DFT results

Na₂GeTeO₆ (space group R-3, No. 148) (with the lattice vectors of Na₂TiTeO₆) was studied in GGA-PBEsol (remark: without LO-TO splitting), where its top zone-centre optical mode equals 729 cm-1.
When unstrained TiO2 (rutile, P42/mnm) is measured, the highest zone-centre phonon is 826 cm⁻¹ (Raman-active B2g mode). brookite (TiO₂) (under uniaxial strain of +0.8% in the [001] direction) was studied in r2SCAN+D3(BJ)-ATM (remark: without LO-TO splitting), where its top zone-centre optical mode equals 861 cm-1.
CaAgLaGa (space group F-43m) was studied in PET-OMat-S (machine-learned potential) (remark: without LO-TO splitting), where its top zone-centre optical mode equals 164 cm-1.
Within HSE, Be2Mg2SeTe3 (space group P-4m2) (remark: without LO-TO splitting) is found to have a top zone-centre optical mode of 490 cm-1.
Within r²SCAN, BaZnAgSnGe (space group Imm2, No. 44) (remark: without LO-TO splitting) is found to have a top zone-centre optical mode of 176 cm-1.
Within MACE-MPA-0 (machine-learned potential), TiPdNiGa (space group F-43m, No. 216) (with the lattice vectors of TiPdNiAl) (remark: without LO-TO splitting) is found to have a top zone-centre optical mode of 189 cm-1.
Within GGA-PBEsol, CdTa₂O₆ (space group Imm2, No. 44) (with the lattice vectors of ZnTa₂O₆) (remark: without LO-TO splitting) is found to have a top zone-centre optical mode of 966 cm-1.
Mn₂FeGe (space group F-43m, No. 216) was studied in MACE-MPA-0 (machine-learned potential) (remark: without LO-TO splitting), where its top zone-centre optical mode equals 225 cm-1.
Within AM05, YScGa2N4 (space group P4mm) (remark: without LO-TO splitting) is found to have a top zone-centre optical mode of 770 cm-1.
Within SevenNet-l3i5+D3(BJ) (machine-learned potential), Ga4SnAs2Se (space group I-42m) (remark: without LO-TO splitting) is found to have a top zone-centre optical mode of 236 cm-1.
InGa₂P₃ (space group I-4m2, No. 119) (P = 4 GPa) was studied in GAM (remark: without LO-TO splitting), where its top zone-centre optical mode equals 376 cm-1.
anti-CdCl2-type Y₂C (+1.6% biaxial strain parallel to (0001)) was studied in GGA-PBEsol (remark: without LO-TO splitting), where its top zone-centre optical mode equals 376 cm-1.
Within r²SCAN, Ta2W2Cu (space group C2/m) (remark: without LO-TO splitting) is found to have a top zone-centre optical mode of 183 cm-1.
VCo₃Zn₂ (space group P4/mmm, No. 123) was studied in PET-OMat-S (machine-learned potential) (remark: without LO-TO splitting), where its top zone-centre optical mode equals 276 cm-1.
Within r²SCAN, Pb5S4Se (space group C2/m) (on the lattice of Ca5S4Se) (remark: without LO-TO splitting) is found to have a top zone-centre optical mode of 258 cm-1.
Pt₅Zn₃ (space group R-3m, No. 166) was studied in GGA-PBEsol (remark: without LO-TO splitting), where its top zone-centre optical mode equals 217 cm-1.
Within r²SCAN, chalcopyrite CuAlSe2 (space group I-42d) (remark: without LO-TO splitting) is found to have a top zone-centre optical mode of 367 cm-1.
Within GGA-PBEsol, Rh₂CuAl (space group P4/mmm, No. 123) (remark: without LO-TO splitting) is found to have a top zone-centre optical mode of 317 cm-1.
HfNb₃CN₂ (space group Imm2, No. 44) was studied in GGA-PBEsol (remark: without LO-TO splitting), where its top zone-centre optical mode equals 665 cm-1.
L10 NiFe (space group P4/mmm) (+1.5% biaxial strain in the (110) plane, other dimensions held) was studied in r²SCAN (remark: without LO-TO splitting), where its top zone-centre optical mode equals 287 cm-1.
Within PET-OMat-S (machine-learned potential), IrPdCuGa (space group F-43m, No. 216) (P = 10 GPa) (remark: without LO-TO splitting) is found to have a top zone-centre optical mode of 229 cm-1.
Within GGA-PBEsol, V₂TiSiC₄ (space group P3m1, No. 156) (with the lattice vectors of Ta₂TiSiC₄) (remark: without LO-TO splitting) is found to have a top zone-centre optical mode of 644 cm-1.
Within GGA-PBEsol, Ta₂MoW₃ (space group Cmmm, No. 65) (remark: without LO-TO splitting) is found to have a top zone-centre optical mode of 242 cm-1.
In experiments on unstrained WP2 (C2/m), the highest zone-centre phonon is 508 cm⁻¹ (single crystal, Raman scattering). WP₂ (space group C2/m, No. 12) (-3% biaxial strain parallel to (100)) was studied in PET-OMat-S (machine-learned potential) (remark: without LO-TO splitting), where its top zone-centre optical mode equals 463 cm-1.